In experiments on ZrNCl (R-3m), the band gap is 3.0 eV. We ran HSEsol on ZrNCl (R-3m) and found that its calculated band gap is 2.73 eV.